Within DFT (LDA), CoRb₂F₄ in #139 (nonmagnetic calculation) is found to have a computed band gap of 0.00 eV.

RuNb₈ in #139 was studied in GFN1-xTB (tight binding), where its volume equals 18.3 Å³ per atom.

Within PBEsol+SOC, AlCr₃Mn₂S₈ in #166 is found to have a largest spin moment on one atom of 4.088 μB and a largest orbital moment on one atom, in size of 0.025 μB.

Ta₂PdO₆ in #65 was studied in DFT-r2SCAN, where its density of states within about 0.4 eV of the Fermi level equals 0.404 states/eV per atom and its energy relative to the P42/mnm order equals 43.88 meV/atom.

Within DFT-r2SCAN, Rb₂SBr₄ in #139 (remark: doubtful: two programs disagree under PBEsol) is found to have a hole mass (harmonic mean over directions) of 6.665 m_e.

Within r²SCAN+rVV10, C₅N₄ in #161 is found to have a volume of 13.5 Å³ per atom.

MgAg2TeSe4 in Imma (-0.5% biaxial strain in the (010) plane) was studied in DFT-PBEsol, where its density of states within about 0.4 eV of the Fermi level equals 0.344 states/eV per atom, its energy relative to the unstrained cell equals 0.290 meV/atom and its mean in-plane stress, positive in tension equals -0.435 GPa.

Within DFT-PBEsol, AlPbZnZr in #47 (-1.6% equibiaxial strain in (001)) (remark: doubtful) is found to have a mean Fermi velocity of 5.766 10⁵ m/s.

Measurements on RbI (Fm-3m) find an electron mass of 0.365 mₑ (the bare band mass, the polaron's being 0.72). Within SOGGA, RbI in R3m is found to have a mean electron effective mass of 0.34 electron masses.

Within BLYP, AlHf2NbO8 in I-4m2 (remark: doubtful: it includes the strain energy of another functional's geometry) is found to have a formation energy of -3.18 eV per atom.

Within RPA@r²SCAN, ordered Hf₀.₅Ti₀.₅NH in #99 is found to have a formation energy of -0.74 eV per atom.

Within DFT-PBEsol, Bi₂TaHf₃As₂ in #156 is found to have a volume of 21.4 Å³ per atom.

Within MACE-MPA-0 (machine-learned potential), Mn₄YBaP₄ in #123 (at 3 gigapascals) is found to have a bulk modulus of 111 GPa.

Within DFT-PBEsol, InAgSnCu in #25 (remark: doubtful) is found to have a reflectance at 589 nm of 80.94 %, a refractive index at 589 nm of 1.582 and a refractive index at 193 nm of 0.657.

Within DFT-r2SCAN, Al₆PAs₂Sb₃ in #8 (remark: doubtful) is found to have a mean electron effective mass of 0.35 electron masses.

Within MACE-MPA-0 (machine-learned potential), VZrHf₄N₄ in #8 is found to have a volume of 13.5 Å³ per atom.

C₂₂H₁₀Cl₄N₂ in #2 was studied in PBEsol+D3(BJ) (remark: doubtful), where its hole mass (harmonic mean over directions) equals 3.047 m_e.

Sc₈Ge₄O in #166 (at 5 gigapascals) was studied in DFT-PBEsol, where its computed band gap equals 0.00 eV.

Within DFT-r2SCAN, ordered Ba₀.₅Sr₀.₅BiO₃ in #8 is found to have an onset of strong absorption (10 per μm) of 1.299 eV, a reflectance at 589 nm of 10.06 %, a refractive index at 589 nm of 1.587, an extinction coefficient at 589 nm of 0.604, a refractive index at 193 nm of 2.147 and an extinction coefficient at 193 nm of 1.147.

Within DFT (LDA), MgZnC in P4222 is found to have a hole mass (harmonic mean over directions) of 0.177 m_e and a median energy of the optical transitions of 3.963 eV.

Rh in #166 was studied in WC, where its density of states within about 0.2 eV of the Fermi level equals 1.546 states/eV per atom and its mean Fermi velocity equals 3.974 10⁵ m/s.

Within MACE-MPA-0 (machine-learned potential), Fe₃Cr₅ in #65 is found to have a shear modulus (Hill average) of 102.2 GPa, a Young's modulus (Hill average) of 256.2 GPa, a Poisson's ratio (Hill average) of 0.253, a longitudinal speed of sound in a polycrystal of 6.363 km/s, a transverse speed of sound in a polycrystal of 3.660 km/s and an elastic Debye temperature of 534.2 K.

InCaBr₆ in #225 was studied in HSEsol, where its density of states within about 0.2 eV of the Fermi level equals 0.978 states/eV per atom.

Cd3ZnTe2Se2 in Cm (P1 order with 50% unlike pairs) was studied in DFT-r2SCAN, where its hole mass (harmonic mean over directions) equals 0.239 m_e.